cubic palladium telluride (PdTe) (space group Fm-3m), biaxially strained by +1.5% in the (001) plane
functional: WC
remark: without LO-TO splitting
maximum zone-center phonon frequency (no LO-TO splitting): 153 cm⁻¹

monoclinic NaLa2TlSe3S (space group C2/m), C2/m chemical order, 50% hetero-pairs
functional: PET-MAD-S 1.6 (machine-learned potential)
atomic volume: 30.1 Å³/atom

monoclinic Se2S (space group P2_1), at 2 gigapascals
functional: PET-OMAD-S+D3(BJ) (machine-learned potential)
remark: doubtful
atomic volume: 20.5 Å³/atom

hexagonal ordered Mg0.5Zn0.5Se (space group P-6m2), uniaxial strain ∥ [0001]: +3%, transverse dimensions constant
functional: LDA
minimum optical phonon frequency ω_min at the Γ point (imaginary modes negative): -112.7 cm⁻¹

tetragonal lanthanum palladium aluminum silicide (La2Pd4Al3Si) (space group P-4m2), biaxially strained by +1.6% in the (100) plane
functional: HSE06
computed E_gap: 0.00 eV

cubic molybdenum manganese gallium selenide (Mo4MnGaSe8) (space group F-43m), biaxially strained by -1% in the (111) plane
functional: BEEF-vdW
DOS within ~0.4 eV of EF: 0.403 states/eV per atom
near-EF spin polarization: -77.09 %
largest local spin magnetic moment μ_spin: 2.744 μB

tetragonal Ge2SiN4 (space group I-42d), uniaxial strain ∥ [001]: +2%, transverse dimensions constant
functional: PBEsol
optical transition energy (median): 8.233 eV
uniaxial stress (tension positive): 6.104 GPa

CsAuF4 (space group P4/mmm)
functional: r2SCAN
reflectance at 589 nm: 51.16 %
index of refraction n for 589 nm light: 0.366
extinction coefficient k at 589 nm: 1.063
index of refraction n for 193 nm light: 1.161
extinction coefficient k at 193 nm: 0.296

tetragonal V5MoRu4 intermetallic (space group P4/mmm)
functional: MACE-MPA-0 (machine-learned potential)
remark: without LO-TO splitting
maximum zone-center phonon frequency (no LO-TO splitting): 300 cm⁻¹

orthorhombic Sb2Se3 (space group Pnma)
functional: rev-vdW-DF2
atomic volume: 27.4 Å³/atom
lab value: volume 27.09 Å³/atom (diffraction)

monoclinic Cu4MgSn intermetallic (space group C2/m), in the Cu4ZnSn lattice
functional: r2SCAN
DOS within ~0.2 eV of EF: 0.233 states/eV per atom

trigonal magnesium tin sulfide (Mg2SnS4) (space group P-3m1)
functional: MACE-MPA-0 (machine-learned potential)
remark: without LO-TO splitting
maximum zone-center phonon frequency (no LO-TO splitting): 370 cm⁻¹
lab value: Mg2SnS4 (Pnma): highest zone-centre phonon 400 cm⁻¹ (Raman)

monoclinic C8H10 (space group P2_1/c)
functional: HSE06+D3
computed direct band gap: 5.391 eV

tetragonal iron cobalt aluminum silicide (Fe2Co2Al3Si) (space group P4mm)
functional: PBEsol+DMFT
largest screened d-shell local moment in the paramagnetic phase: 0.469 μB
maximum instantaneous local moment of a d shell: 1.669 μB
quasiparticle mass enhancement: 1.473

inverse perovskite Sc3InN, +1% [001] uniaxial strain
functional: mBEEF
computed E_gap: 0.00 eV

MgHgS2 (space group P3m1)
functional: HSE06
formation enthalpy: -0.87 eV/atom

CaPb2S3 (space group P-3m1)
functional: HISS
computed direct band gap: 1.894 eV
reciprocal of the direction-averaged inverse hole effective mass: 0.262 m_e
Hill shear modulus: 36.00 GPa
aggregate Young's modulus Y (VRH): 90.34 GPa
elastic stiffness constant C11: 104.6 GPa
elastic stiffness constant C12: 33.17 GPa

monoclinic lutetium scandium niobium oxide (Lu2ScNbO7) (space group Cm)
functional: r2SCAN
atomic volume: 15.3 Å³/atom

hexagonal CeSeF (space group P6_3/mmc)
functional: SevenNet-l3i5 (machine-learned potential)
formation enthalpy: -2.82 eV/atom

Ba2Ag4Sn3P (space group P-4m2), +4.5% shear strain between [110] and [001]
functional: WC
DOS within ~0.2 eV of EF: 0.442 states/eV per atom

tetragonal Cd2SiTe4 (space group I-42m)
functional: PBEsol
static k value: 11.5

YCuGeS3 (space group P21/m)
functional: PET-MAD-S 1.6 (machine-learned potential)
bulk elastic modulus: 45 GPa

tetragonal WPtCu intermetallic (space group I4mm)
functional: PET-OMat-S (machine-learned potential)
remark: without LO-TO splitting
maximum zone-center phonon frequency (no LO-TO splitting): 210 cm⁻¹

orthorhombic strontium lead telluride (SrPb2Te3) (space group Immm), in the SrSn2Te3 lattice
functional: r2SCAN
Debye temperature from elastic constants: 189.9 K